Simulation summary

Compound	Symmetry	Case	Functional	Result	lab value
monoclinic ordered BaMg2Sb0.5As1.5	Cm, monoclinic	-	DFT (PBEsol)	bulk modulus 46 GPa	-
α-BeO	-	-1.5% biaxial strain in the (0001) plane	MACE-MPA-0 (machine-learned potential)	volume 6.9 Å³ per atom	unstrained BeO (P63mc): volume = 6.90 Å³/atom (diffraction)